Computed values

- La2Pd3CuP4 (P-4m2): r2SCAN meta-GGA field gradient Vzz (La) 1.50 ×10²¹ V/m², field gradient's asymmetry (La) 0.17, quadrupole coupling size (La) 7.47 MHz, highest NQR line (La) 1.60 MHz, field gradient Vzz (Cu) 0.77 ×10²¹ V/m², field gradient's asymmetry (Cu) 0.00
- Sc$_6$NiGa$_5$ (Cmmm): r2SCAN meta-GGA mean Bader basin volume (Sc) 11.9 Å³, mean Bader basin volume (Ni) 22.0 Å³, mean Bader basin volume (Ga) 24.9 Å³
- HgVCl$_2$ (P$\bar{3}$m1): r²SCAN+U+rVV10 theoretical band gap 1.97 eV
- Li$_3$CePu$_2$Se$_6$ (C2/m): r2SCAN meta-GGA largest spin moment within a sphere 4.82 μB
- HfNb2AlC2 (P63/mmc): r2SCAN meta-GGA resistivity times mean free path along worst axis 62.0 ×10⁻¹⁶ Ω m²
- TiTaGe2Sb2 (P4mm): r2SCAN meta-GGA reflectance (450 nm) 53 %, reflectance (550 nm) 52 %, reflectance (633 nm) 51 %, reflectance (650 nm) 50 %
- Sr3Cu4Zn4 (Immm): r2SCAN meta-GGA shear modulus 15.7 GPa, Young's modulus 42.7 GPa, Poisson ratio 0.36, density 5.51 g/cm³, hydrostatic bulk modulus 51.9 GPa, universal anisotropy index 0.53
- Cu2Al3 (R-3m): r2SCAN meta-GGA absorption of a small sphere in water (400 to 700 nm) 8.9 μm²/μm³, absorption of a small sphere in water (700 to 1350 nm) 2.0 μm²/μm³
- Na$_5$AgS$_3$ (C2/c): r2SCAN meta-GGA nearest neighbours (Ag–S) 2.69 Å, nearest neighbours (Na–S) 2.75 Å
- L12 ZrAl3 (Pm-3m): r2SCAN meta-GGA shear modulus 73.3 GPa, Young's modulus 180 GPa, Poisson ratio 0.23, density 4.19 g/cm³, hydrostatic bulk modulus 111 GPa, universal anisotropy index 0.05; vs lab value: ZrAl3 (tetragonal, I4/mmm): Young's modulus 196 GPa, density 4.1 g/cm³; ZrAl3 (I4/mmm): Poisson's ratio 0.19 (single crystal)
- In$_5$Ga$_2$Bi$_2$ (Cmce): r²SCAN+rVV10 states at the Fermi level per eV per atom of its element (In 5s) 0.14, states at the Fermi level per eV per atom of its element (In 5p) 0.27, states at the Fermi level per eV per atom of its element (Ga 4s) 0.088, states at the Fermi level per eV per atom of its element (Ga 4p) 0.33, states at the Fermi level per eV per atom of its element (Bi 6s) 0.033, states at the Fermi level per eV per atom of its element (Bi 6p) 0.55
- La3IrAu (Cmcm): r2SCAN meta-GGA colour CIELAB (L*) 78, colour CIELAB (a*) 3, colour CIELAB (b*) 23, colour CIELAB (C*) 23